Calculated properties

According to GGA-PBEsol, AlGaN2 (space group P3m1) has a static permittivity of 9.4.
Experimentally, AuGeLu (P63mc) has a = 4.377, c = 7.117 Å (single crystal, 295 K, single-crystal X-ray diffraction). According to GGA-PBEsol, AuGeLu (space group P63mc) has a density of 12.64 g/cm³, a mean distance to the nearest neighbour of 2.707 Å, a lattice constant a of 4.382 Å, a lattice constant c of 7.026 Å and a mean distance from the Lu site to its 14 nearest neighbours of 3.151 Å.
At the optB88-vdW level, 3R-CuO2Rh shows a mean electron mass of 0.55 electron masses.
At the GW (G₀W₀@PBE) level, MgHgSe2 (space group R3m) (+2% biaxial strain in the (10-10) plane) shows a calculated smallest direct gap of 0.793 eV.
According to r²SCAN+D3(BJ), Cd6HgTe7 (space group R3m) has a mean electron mass of 0.06 electron masses.
According to rev-vdW-DF2, AsBaClMn (space group Cm) (+3.6% biaxial strain parallel to (001)) has a volume of 30.0 Å³ per atom.
In the lab, ZrS2 (P-3m1) shows a band gap of 1.7 eV. According to HSE06@PBE, ZrS2 (space group P-3m1) has a calculated band gap of 1.62 eV.
According to PET-MAD-S 1.6 (machine-learned potential), Mg5S4Se (space group R3m) has an elastic constant C44 of 17.07 GPa.
Experiment gives unstrained FeNi (P4/mmm) a volume of 11.49 Å³/atom (diffraction). At the r²SCAN level, L10 FeNi (space group P4/mmm) (+1% biaxial strain parallel to (001)) shows a volume of 11.2 Å³ per atom.
According to HSE, Pb2Zn2S3Se (space group P3m1) has a calculated band gap of 1.28 eV.
At the GGA-PBEsol level, AsGaIn2P2 (space group P3m1) shows a lattice constant a of 4.106 Å, a lattice constant c of 10.06 Å, a density of 4.928 g/cm³ and a mean distance to the nearest neighbour of 2.465 Å.
As measured, CdSe6Zn5 (alloy, F-43m) has a band gap of 2.43 eV (295 K, free-exciton photoluminescence). At the PBE0@PBE level, CdSe6Zn5 (space group P3m1) shows a calculated band gap of 2.44 eV.